Calculated properties

- C2 Hf1 Si1 [P3m1]: LAK (remark: doubtful: it includes the strain energy of another functional's geometry) formation energy -0.15 eV per atom
- CaCu2Sb2 [P-3m1]: PET-OMat-S (machine-learned potential) formation energy -0.29 eV per atom
- Hf1 N3 Ti1 Zr1 [I4mm]: vdW-DF-cx (remark: doubtful: it includes the strain energy of another functional's geometry) formation energy -2.18 eV per atom
- Al3 Pt2 [P-3m1]: LDA formation energy -1.02 eV per atom [measured: formation enthalpy = -475 kJ/mol (quoted from the de Boer and Pretorius compilations)]
- C1 N2 Ti2 V1 [I4mm]: PET-OMAD-S (machine-learned potential) formation energy -1.40 eV per atom
- N2 Si1 Zn1 [R3m]: PBEsol formation energy -0.62 eV per atom
- Al1 B1 Ga1 P3 [P3m1]: LAK (remark: doubtful: it includes the strain energy of another functional's geometry) formation energy -0.34 eV per atom
- Nb2IrCu [Pmm2]: PET-OMat-S (machine-learned potential) formation energy -0.22 eV per atom